Computed values

Compound & Symmetry & Case & Method & Remark & Result & measured \\
\hline
ferroelectric LiNbO3 & R3c & - & DFT (LDA) & doubtful & orientationally averaged effective hole mass (harmonic average) 1.775 m_e & - \\
Li2TaAsO6 & P4/m & - & MS2 & doubtful & orientationally averaged effective hole mass (harmonic average) 1.778 m_e & - \\
Ga4PAs3 & I-42m & under biaxial strain of -3% in the (001) plane & TASK & - & orientationally averaged effective hole mass (harmonic average) 0.175 m_e & - \\
SnSiC2 & P63mc & - & SCAN & - & orientationally averaged effective hole mass (harmonic average) 0.462 m_e & - \\
ZrSi3O8 & Fmm2 & biaxially strained by +3% in the (100) plane, cell otherwise fixed & DFT-PBEsol & doubtful & orientationally averaged effective hole mass (harmonic average) 1.909 m_e & - \\
SiGe5N8 & Pm & +3% biaxial strain in the (001) plane, other dimensions held & PBEsol+D3(BJ) & - & orientationally averaged effective hole mass (harmonic average) 1.273 m_e & - \\
AgBiCl4 & - & sheet, +4% uniaxial strain along a shortest lattice vector, other dimensions held & DFT-PBEsol & doubtful & orientationally averaged effective hole mass (harmonic average) 1.329 m_e & - \\
Rb2CsScF6 & I4/m & under biaxial strain of +1.2% in the (110) plane & DFT-PBEsol & doubtful & orientationally averaged effective hole mass (harmonic average) 3.467 m_e & - \\
In3GaAlP5 & Imm2 & strained +5.4% in shear between [100] and [010] & DFT-r2SCAN & - & orientationally averaged effective hole mass (harmonic average) 0.224 m_e; elastic strain energy 5.906 meV atom⁻¹; shearing stress 1.494 GPa & - \\
YInAlN3 & P3m1 & - & PBEsol+SOC & - & orientationally averaged effective hole mass (harmonic average) 0.710 m_e & - \\
Sc3InAlN5 & R3m & - & DFT-PBE & - & orientationally averaged effective hole mass (harmonic average) 0.610 m_e; Hill shear modulus 119.3 GPa; VRH Young's modulus 298.0 GPa; elastic tensor component C11 385.7 GPa; elastic tensor component C12 121.9 GPa & - \\
PbAl2HfO6 & P4/mmm & at 6 GPa & DFT-r2SCAN & - & orientationally averaged effective hole mass (harmonic average) 0.461 m_e & - \\
Cs2AgBiF6 & Fm-3m & - & DFT-PBE & - & orientationally averaged effective hole mass (harmonic average) 0.754 m_e & - \\
CuAu-ordered GaAlAs2 & P-4m2 & -1.5% uniaxial strain along [100] & DFT (LDA) & - & orientationally averaged effective hole mass (harmonic average) 0.157 m_e; elastic strain energy 1.824 meV atom⁻¹; σ (uniaxial, tension positive) -1.776 GPa & - \\
α-cristobalite-like carbon dioxide & - & under biaxial strain of -1.2% in the (001) plane & DFT-PBEsol & - & orientationally averaged effective hole mass (harmonic average) 1.397 m_e; elastic strain energy 2.679 meV atom⁻¹; mean in-plane normal stress in the tension-positive convention -4.160 GPa & - \\
pyrite-type platinum diphosphide & - & biaxially strained by +3% in the (001) plane, cell otherwise fixed & DFT-PBEsol & doubtful & orientationally averaged effective hole mass (harmonic average) 0.225 m_e & - \\
lead zirconate (PbZrO3) & P4mm & under biaxial strain of +1.2% in the (100) plane & DFT-PBEsol & doubtful & orientationally averaged effective hole mass (harmonic average) 0.551 m_e & - \\
Zn4SeS3 & P-43m & - & DFT-PBEsol & - & orientationally averaged effective hole mass (harmonic average) 0.318 m_e & - \\
cubic perovskite lead metastannate & - & - & DFT-PBE & doubtful & orientationally averaged effective hole mass (harmonic average) 1.503 m_e & - \\
Ca2H3PO6 & P-62m & - & r2SCAN+D3(BJ)-ATM & doubtful & orientationally averaged effective hole mass (harmonic average) 1.704 m_e & - \\
GaScO3 & Cm & strained +1.8% in shear between [001] and [010] & rev-vdW-DF2 & doubtful & orientationally averaged effective hole mass (harmonic average) 2.141 m_e & - \\
Li2CuW2O8 & P-1 & -3% strain applied along the [100] axis & DFT-PBE & - & orientationally averaged effective hole mass (harmonic average) 1.363 m_e; largest local magnetic moment (spin contribution) 0.604 Bohr magnetons; elastic strain energy 4.178 meV atom⁻¹; σ (uniaxial, tension positive) -3.600 GPa & unstrained Li2CuW2O8 (P-1): ordered moment 0.65 μB (for Cu, 1.5 K, neutron powder diffraction) \\
SrAl2HfO6 & P4/mmm & at 1.5 GPa & DFT-r2SCAN & - & orientationally averaged effective hole mass (harmonic average) 0.869 m_e & - \\
β-yttrium disilicate & - & strained +1.12% in shear between [010] and [100] & DFT-PBEsol & doubtful & orientationally averaged effective hole mass (harmonic average) 2.621 m_e & - \\